At the PET-OMat-S (machine-learned potential) level, the (100) face of HfTiAg (No. 107) (6.1 Å film) shows a surface energy of 1.69 J/m².
At the PW91 level, the (110) face of Lu2Si2O7 (lutetium disilicate) (No. 12) (15.9 Å film) shows a theoretical smallest direct gap of 4.192 eV. Measurements on bulk Lu2Si2O7 (C2/m) find an optical gap of 7.15 eV (10 K, exciton peak in synchrotron VUV luminescence excitation).